Al13C2 (space group R-3m) by PET-MAD-S 1.6 (machine-learned potential) -> formation energy 0.18 eV/atom
In₃MgCo₄ (space group No. 123) by PBEsol -> formation energy 0.12 eV/atom
Al₂SbP (space group No. 122), under 0.5 GPa by HSE06 -> lattice constant a 9.971 Å, lattice constant c 8.234 Å, density 3.354 g/cm³, mean distance to the nearest neighbour 2.446 Å, shortest distance from Al to its first shell of neighbours 2.393 Å, longest distance from Al to its first shell of neighbours 2.619 Å
AlPtAgTi (space group No. 119) by HSE06 -> density of states within about 0.2 eV of the Fermi level 0.255 states/eV per atom, mean Fermi velocity 3.265 10⁵ m/s
Ir₃Sc₄ (space group No. 166), -1% uniaxial strain parallel to [11-20] by PBEsol -> volume 18.1 Å³/atom
ZnSbP (space group No. 160) by PBEsol -> lowest optical phonon at the zone centre (negative if imaginary) 73.93 cm⁻¹
PtCu2Al3 (space group P-3m1) by LDA -> formation energy -0.48 eV/atom
europium hexaboride (space group No. 221) by PBEsol -> elastic constant C44 61.67 GPa, largest spin moment on one atom 6.469 μB, Poisson's ratio (Hill average) 0.229, longitudinal speed of sound in a polycrystal 7.672 km/s, transverse speed of sound in a polycrystal 4.550 km/s, elastic Debye temperature 695.6 K [experiment: C44 = 60 GPa (single crystal, 200 K, ultrasonic), Debye temperature = 735 K]
LuLaP₂ (space group No. 166) by HSE06 -> calculated band gap 0.00 eV
iridium by LDA -> density of states within about 0.2 eV of the Fermi level 0.892 states/eV per atom, mean Fermi velocity 8.098 10⁵ m/s, shear modulus (Hill average) 257.4 GPa, Young's modulus (Hill average) 639.3 GPa, elastic constant C11 680.3 GPa, elastic constant C12 278.6 GPa [experiment: shear modulus = 220.41 GPa (298 K, average of experimental values), Young's modulus = 527 GPa (dynamic), C11 = 590 GPa (fcc), C12 = 242 GPa (single crystal, 300 K)]
Cu₄Ag₃Rh (space group No. 10) by PBEsol (remark: without LO-TO splitting) -> highest zone-center phonon 258 cm-1
Sn₃Ge₂ (space group No. 8), [100]–[010] shear strain: +1.2% by TM -> density of states within about 0.2 eV of the Fermi level 0.431 states/eV per atom
C₄H₁₀Se (space group No. 4) by optB88-vdW -> calculated band gap 3.45 eV
bismuth diselenide (space group No. 166) by rVV10 -> density of states within about 0.2 eV of the Fermi level 0.987 states/eV per atom
MnCrSb₂O₈ (space group No. 65) by r2SCAN -> formation energy -1.90 eV/atom
Zn₂HgMgTeSe₃ (space group No. 8), (001) biaxial strain, ε = +3% by HSE06 -> electron effective mass 0.13 m_e
Mg₂Ge₂Se₃Te₃ (space group No. 8), (001) biaxial strain, ε = +2% by r2SCAN+rVV10 (remark: doubtful: the cell's symmetry or starting geometry may have kept it from a lower structure) -> volume 26.4 Å³/atom
molybdenum hemicarbide (space group No. 60), (100) biaxial strain, ε = +1.5% by PBEsol -> density of states within about 0.4 eV of the Fermi level 0.554 states/eV per atom, energy relative to the unstrained cell 7.716 meV/atom, mean in-plane stress, positive in tension 6.931 GPa
Mn3HgS2Se2 (space group R3m) by LDA (remark: doubtful: it includes the strain energy of another functional's geometry) -> formation energy -0.08 eV/atom
SnMn₃ (space group No. 225), -4.5% uniaxial strain parallel to [001] by HSE06 (remark: not the ground state) -> density of states within about 0.2 eV of the Fermi level 0.554 states/eV per atom, spin polarisation near the Fermi level -65.58 %, largest spin moment on one atom 4.315 μB [experiment: unstrained SnMn3 (P63/mmc): ordered moment = 2.54 μB (single crystal, for Mn, single-crystal neutron diffraction at 300 K)]
AlGa₂MgCa (space group No. 119) by rSCAN (remark: doubtful: it includes the strain energy of another functional's geometry) -> formation energy -0.41 eV/atom
ZnSnSe₂ (space group No. 156) by r2SCAN+D3(BJ) -> hole mass (harmonic mean over directions) 0.317 m_e
vacancy-ordered double perovskite rubidium chloroplatinate by PBEsol -> static dielectric constant 6.5
C₂N₄O₄S₃ (space group No. 15) by r2SCAN+rVV10 -> electron effective mass 2.87 m_e